DFT results

[r2SCAN meta-GGA] Al1 Cu1 in P2/m: D(E) averaged from about 0.2 eV below to about 0.2 eV above EF = 0.303 states/eV per atom
[PBE+D3(BJ)] Ca1 Ge1 in Cmcm: D(E) averaged from about 0.2 eV below to about 0.2 eV above EF = 0.436 states/eV per atom, mean carrier speed at the Fermi energy = 4.269 10⁵ m/s
[RPBE] TiTaWC3 in I4mm: D(E) averaged from about 0.2 eV below to about 0.2 eV above EF = 0.305 states/eV per atom
[DFT (PBEsol)] CuNiAl3 in P3m1, on the lattice of PtNiAl3: D(E) averaged from about 0.2 eV below to about 0.2 eV above EF = 0.204 states/eV per atom, orientationally averaged unscreened plasma frequency = 5.576 eV, intraband plasma energy for polarisation parallel to the basal plane = 5.910 eV, c-axis Drude plasma frequency = 4.840 eV, direction-averaged ρλ = 14.74 10⁻¹⁶ Ω m², product of resistivity and electron mean free path in the ab plane = 13.25 10⁻¹⁶ Ω m²
[r2SCAN meta-GGA] Br2 Hf1 in Fm-3m: D(E) averaged from about 0.2 eV below to about 0.2 eV above EF = 1.585 states/eV per atom, orientationally averaged unscreened plasma frequency = 3.047 eV, direction-averaged ρλ = 11.65 10⁻¹⁶ Ω m²
[DFT (PBE)] Ru2Al3 in I4/mmm: D(E) averaged from about 0.2 eV below to about 0.2 eV above EF = 0.265 states/eV per atom
[DFT-LDA] In2 Ir1 Li1 in Fm-3m: D(E) averaged from about 0.2 eV below to about 0.2 eV above EF = 0.351 states/eV per atom, mean carrier speed at the Fermi energy = 9.184 10⁵ m/s
[r2SCAN meta-GGA] C2 N1 Ru1 Ti2 in P-3m1: D(E) averaged from about 0.2 eV below to about 0.2 eV above EF = 0.661 states/eV per atom
[r2SCAN meta-GGA] SrPd2P2 in I4/mmm: D(E) averaged from about 0.2 eV below to about 0.2 eV above EF = 0.351 states/eV per atom
[DFT (PBE)] Al1 C1 N1 Nb1 in P3m1: D(E) averaged from about 0.2 eV below to about 0.2 eV above EF = 0.637 states/eV per atom, mean carrier speed at the Fermi energy = 2.276 10⁵ m/s
[DFT (PBEsol)] B2 PdCu, 5 GPa (remark: doubtful): D(E) averaged from about 0.2 eV below to about 0.2 eV above EF = 0.679 states/eV per atom
[DFT-LDA] Mo1 N2 V1 in P-6m2, same cell size and shape as NbVN₂: D(E) averaged from about 0.2 eV below to about 0.2 eV above EF = 0.409 states/eV per atom, mean carrier speed at the Fermi energy = 3.618 10⁵ m/s
[WC] Al1 C1 Ti1 W1 in P6₃mc: D(E) averaged from about 0.2 eV below to about 0.2 eV above EF = 0.424 states/eV per atom
[PW91] Ge1 Hf2 in I4/mcm: D(E) averaged from about 0.2 eV below to about 0.2 eV above EF = 0.390 states/eV per atom
[DFT (PBEsol)] NbTiN2 in R3m: D(E) averaged from about 0.2 eV below to about 0.2 eV above EF = 0.544 states/eV per atom, mean carrier speed at the Fermi energy = 4.176 10⁵ m/s, VRH shear modulus G = 64.80 GPa, E_Hill = 177.6 GPa, second-order elastic constant C11 = 301.0 GPa, second-order elastic constant C12 = 176.9 GPa
[TPSS] B1 P1 in P-6m2: D(E) averaged from about 0.2 eV below to about 0.2 eV above EF = 0.298 states/eV per atom, mean carrier speed at the Fermi energy = 14.49 10⁵ m/s
[PBEsol+SOC] alpha-Sn (remark: doubtful): D(E) averaged from about 0.2 eV below to about 0.2 eV above EF = 0.080 states/eV per atom
[DFT (PBEsol)] Si2 Sr1 in P-3m1: D(E) averaged from about 0.2 eV below to about 0.2 eV above EF = 0.236 states/eV per atom, mean carrier speed at the Fermi energy = 6.206 10⁵ m/s, VRH shear modulus G = 35.71 GPa, E_Hill = 89.20 GPa, second-order elastic constant C11 = 132.8 GPa, second-order elastic constant C12 = 49.78 GPa
[DFT (PBEsol)] Ba1 Fe2 P2 in I4/mmm: D(E) averaged from about 0.2 eV below to about 0.2 eV above EF = 0.507 states/eV per atom, VRH shear modulus G = 62.58 GPa, E_Hill = 155.2 GPa, second-order elastic constant C11 = 207.4 GPa, second-order elastic constant C12 = 68.66 GPa, second-order elastic constant C13 = 64.86 GPa
[DFT (PBEsol)] Ni1 Ti2 in P-3m1: D(E) averaged from about 0.2 eV below to about 0.2 eV above EF = 1.088 states/eV per atom, mean carrier speed at the Fermi energy = 3.114 10⁵ m/s
[r2SCAN meta-GGA] Ag1 Cu2 Pt1 in I-4m2: D(E) averaged from about 0.2 eV below to about 0.2 eV above EF = 0.317 states/eV per atom, mean carrier speed at the Fermi energy = 8.474 10⁵ m/s, VRH shear modulus G = 32.14 GPa, E_Hill = 90.57 GPa, second-order elastic constant C11 = 180.2 GPa, second-order elastic constant C12 = 166.3 GPa
[DFT (PBEsol)] Ag1 Al3 Co1 in P3m1: D(E) averaged from about 0.2 eV below to about 0.2 eV above EF = 0.265 states/eV per atom, VRH shear modulus G = 73.25 GPa, E_Hill = 184.0 GPa, second-order elastic constant C11 = 217.8 GPa, second-order elastic constant C12 = 83.19 GPa, second-order elastic constant C13 = 69.49 GPa
[AM05] C1 V2 in P-3m1, same cell size and shape as Nb₂C: D(E) averaged from about 0.2 eV below to about 0.2 eV above EF = 0.841 states/eV per atom, mean carrier speed at the Fermi energy = 1.866 10⁵ m/s
[DFT (PBEsol)] rock-salt ScAs in Fm-3m: D(E) averaged from about 0.2 eV below to about 0.2 eV above EF = 0.139 states/eV per atom, VRH shear modulus G = 57.04 GPa, E_Hill = 142.1 GPa, second-order elastic constant C11 = 214.8 GPa, second-order elastic constant C12 = 32.16 GPa, second-order elastic constant C44 = 41.23 GPa
[r2SCAN meta-GGA] Ag1 Pd1 Sn2 in P-3m1: D(E) averaged from about 0.2 eV below to about 0.2 eV above EF = 0.345 states/eV per atom, mean carrier speed at the Fermi energy = 10.18 10⁵ m/s, VRH shear modulus G = 22.32 GPa, E_Hill = 61.56 GPa, second-order elastic constant C11 = 103.7 GPa, second-order elastic constant C12 = 84.53 GPa
[DFT-LDA] Al1 Cu1 Ni1 in P3m1: D(E) averaged from about 0.2 eV below to about 0.2 eV above EF = 0.507 states/eV per atom, mean carrier speed at the Fermi energy = 5.066 10⁵ m/s, orientationally averaged unscreened plasma frequency = 6.055 eV, intraband plasma energy for polarisation parallel to the basal plane = 5.502 eV, c-axis Drude plasma frequency = 7.030 eV, direction-averaged ρλ = 8.548 10⁻¹⁶ Ω m²
[DFT (PBEsol)] Ag1 Cu1 Sn2 in P-3m1: D(E) averaged from about 0.2 eV below to about 0.2 eV above EF = 0.337 states/eV per atom, mean carrier speed at the Fermi energy = 10.71 10⁵ m/s, VRH shear modulus G = 29.95 GPa, E_Hill = 80.11 GPa, second-order elastic constant C11 = 115.4 GPa, second-order elastic constant C12 = 73.25 GPa
[optB88-vdW] C1 N1 V2 in P3m1, same cell size and shape as Nb₂CN: D(E) averaged from about 0.2 eV below to about 0.2 eV above EF = 1.095 states/eV per atom, mean carrier speed at the Fermi energy = 1.450 10⁵ m/s, spin polarization near EF = 57.08 %, maximum atom-resolved spin moment = 1.737 μB
[vdW-DF2] Hf1 Si1 Ta1 in Ima2: D(E) averaged from about 0.2 eV below to about 0.2 eV above EF = 0.560 states/eV per atom
[r2SCAN meta-GGA] cubic Laves phase ZrV₂, same cell size and shape as ZrMo₂: D(E) averaged from about 0.2 eV below to about 0.2 eV above EF = 2.718 states/eV per atom, orientationally averaged unscreened plasma frequency = 3.363 eV, direction-averaged ρλ = 8.341 10⁻¹⁶ Ω m²
[DFT (PBEsol)] 9R Li, [11-20], [0001] shear strain component = +2.25%: D(E) averaged from about 0.2 eV below to about 0.2 eV above EF = 0.496 states/eV per atom, mean carrier speed at the Fermi energy = 7.708 10⁵ m/s, orientationally averaged unscreened plasma frequency = 6.532 eV, direction-averaged ρλ = 9.533 10⁻¹⁶ Ω m², total energy per atom referenced to zero strain = 0.187 meV atom⁻¹, shear component of the stress tensor = 0.119 GPa [measured: unstrained Li (Im-3m): plasma energy 6.4 eV (Drude fit to optical data)]
[DFT (PBE)] N2 Nb1 V1 in P-6m2, same cell size and shape as HfNbN₂: D(E) averaged from about 0.2 eV below to about 0.2 eV above EF = 0.413 states/eV per atom, mean carrier speed at the Fermi energy = 2.778 10⁵ m/s